Within HSE06, CuNb2Sb3 (P-4m2) (-0.75% [001] uniaxial strain) (remark: without LO-TO splitting) is found to have a highest-frequency Γ mode without LO–TO splitting of 235 cm-1.
Within PBEsol, CdZn2O3 (P3m1) (remark: without LO-TO splitting) is found to have a highest-frequency Γ mode without LO–TO splitting of 562 cm-1.
Within r2SCAN, AgAuTi (I4mm) (remark: without LO-TO splitting) is found to have a highest-frequency Γ mode without LO–TO splitting of 223 cm-1.
In the lab, BaO (Fm-3m) shows a highest zone-centre phonon of 146 cm⁻¹ (infrared TO mode). BaO (P63mc) was studied in r2SCAN+rVV10 (remark: without LO-TO splitting), where its highest-frequency Γ mode without LO–TO splitting equals 375 cm-1.
Hg4MgSeTe4 (Imm2) was studied in r2SCAN (remark: without LO-TO splitting), where its highest-frequency Γ mode without LO–TO splitting equals 259 cm-1.
Within PBEsol, CaCl4Cu2 (P-42m) (remark: without LO-TO splitting) is found to have a highest-frequency Γ mode without LO–TO splitting of 274 cm-1.
Experiment gives unstrained AgInSe2 (I-42d) a highest zone-centre phonon of 219 cm⁻¹ (single crystal, polarised far-infrared reflectivity at room temperature). Within PBEsol, chalcopyrite AgInSe2 (I-42d) (+1% biaxial strain in the (110) plane) (remark: without LO-TO splitting) is found to have a highest-frequency Γ mode without LO–TO splitting of 200 cm-1.
Within PBEsol, N3Nb5V (Cm) (remark: without LO-TO splitting) is found to have a highest-frequency Γ mode without LO–TO splitting of 632 cm-1.
In the lab, unstrained Bi2Se2Te (rhombohedral tetradymite-type, R-3m) shows a highest zone-centre phonon of 159 cm⁻¹ (300 K, polarised micro-Raman). Within rVV10, skippenite (Bi2Se2Te) ((0001)-plane biaxial strain: +0.75%) (remark: without LO-TO splitting) is found to have a highest-frequency Γ mode without LO–TO splitting of 156 cm-1.
Within PET-OMAD-S+D3(BJ) (machine-learned potential), Ag2CaSe2 (P-3m1) (remark: without LO-TO splitting) is found to have a highest-frequency Γ mode without LO–TO splitting of 204 cm-1.
AuO2Sc (R-3m) was studied in vdW-DF2 (remark: without LO-TO splitting), where its highest-frequency Γ mode without LO–TO splitting equals 597 cm-1.
PbSnTe4Zn2 (C2/m) was studied in HSE06 (remark: without LO-TO splitting), where its highest-frequency Γ mode without LO–TO splitting equals 129 cm-1.
Ge3Si5Sn2 (R3m) (1 GPa) was studied in PET-OMat-S (machine-learned potential) (remark: without LO-TO splitting), where its highest-frequency Γ mode without LO–TO splitting equals 476 cm-1.
Within rVV10, AlGa3Se4F4 (P3m1) (remark: without LO-TO splitting) is found to have a highest-frequency Γ mode without LO–TO splitting of 762 cm-1.
Within r2SCAN, Ni3S (Cmcm) (on the lattice of Pd3S) (remark: without LO-TO splitting) is found to have a highest-frequency Γ mode without LO–TO splitting of 328 cm-1.
As measured, unstrained TlI (CsCl type, Pm-3m) has a zone-centre TO phonon of 53 cm⁻¹ (infrared absorption). Within PBEsol+SOC, TlI (Fm-3m) (on the lattice of TlAt) (remark: without LO-TO splitting) is found to have a highest-frequency Γ mode without LO–TO splitting of 44 cm-1.
Mo4Se3 (R-3m) was studied in rVV10 (remark: without LO-TO splitting), where its highest-frequency Γ mode without LO–TO splitting equals 327 cm-1.
Within PBEsol+D4, B2NP (P-4m2) (remark: without LO-TO splitting) is found to have a highest-frequency Γ mode without LO–TO splitting of 985 cm-1.
CsF6Os (R-3) (+1.5% [1-100] uniaxial strain) was studied in PBEsol (remark: without LO-TO splitting), where its highest-frequency Γ mode without LO–TO splitting equals 662 cm-1.
Ge9Si (I-4m2) (under uniaxial strain of +1.6% in the [110] direction, other dimensions fixed) was studied in HSE06 (remark: without LO-TO splitting), where its highest-frequency Γ mode without LO–TO splitting equals 397 cm-1.
Within PET-OMAD-S (machine-learned potential), HgS2Zn (Pmn21) ((001)-plane biaxial strain: -0.75%) (remark: without LO-TO splitting) is found to have a highest-frequency Γ mode without LO–TO splitting of 329 cm-1.
Within HSE06, AgBa2Cu (R3m) (biaxially strained by -3% in the (11-20) plane, cell otherwise fixed) (remark: without LO-TO splitting) is found to have a highest-frequency Γ mode without LO–TO splitting of 141 cm-1.
LaCo3Pd2 (Cmmm) (-2% uniaxial strain along [010]) was studied in MACE-MPA-0 (machine-learned potential) (remark: without LO-TO splitting), where its highest-frequency Γ mode without LO–TO splitting equals 236 cm-1.
Cd4S5Sn (Imm2) was studied in MACE-MPA-0+D3(BJ) (machine-learned potential) (remark: without LO-TO splitting), where its highest-frequency Γ mode without LO–TO splitting equals 279 cm-1.
Within SevenNet-0 (machine-learned potential), Mo2NbSi6 (C222) (remark: without LO-TO splitting) is found to have a highest-frequency Γ mode without LO–TO splitting of 373 cm-1.
BaInSiH (P3m1) was studied in PET-OMAD-S (machine-learned potential) (remark: without LO-TO splitting), where its highest-frequency Γ mode without LO–TO splitting equals 916 cm-1.
Cd5MgS6 (Cm) ((010)-plane biaxial strain: -1.2%) was studied in r2SCAN (remark: without LO-TO splitting), where its highest-frequency Γ mode without LO–TO splitting equals 343 cm-1.
PtS6SnZr (P3m1) (+0.75% shear deformation between [11-20] and [1-100]) was studied in PET-MAD-S 1.6+D3(BJ) (machine-learned potential) (remark: without LO-TO splitting), where its highest-frequency Γ mode without LO–TO splitting equals 370 cm-1.
CuMoNiTi3 (I4/mmm) ((110)-plane biaxial strain: +1%) was studied in CHGNet 0.3.0 (machine-learned potential) (remark: without LO-TO splitting), where its highest-frequency Γ mode without LO–TO splitting equals 215 cm-1.
Within r2SCAN+D3(BJ), Hf2S6Ti (P-3m1) ((0001)-plane biaxial strain: -1%) (remark: without LO-TO splitting) is found to have a highest-frequency Γ mode without LO–TO splitting of 366 cm-1.
Within PET-MAD-S 1.6 (machine-learned potential), FRbSnTe2 (P21/m) (remark: without LO-TO splitting) is found to have a highest-frequency Γ mode without LO–TO splitting of 357 cm-1.
CdMgO2 (Pmmn) was studied in r2SCAN (remark: without LO-TO splitting), where its highest-frequency Γ mode without LO–TO splitting equals 526 cm-1.